Formula & Theory & Remark & Calculated minimum direct band gap [eV] & experimental value \\
\hline
B20 RuSi & HSEsol & doubtful: the step to a band edge, which was taken from another method's bands, may not hold here & 0.753 & band gap 0.31 eV (activated resistivity) \\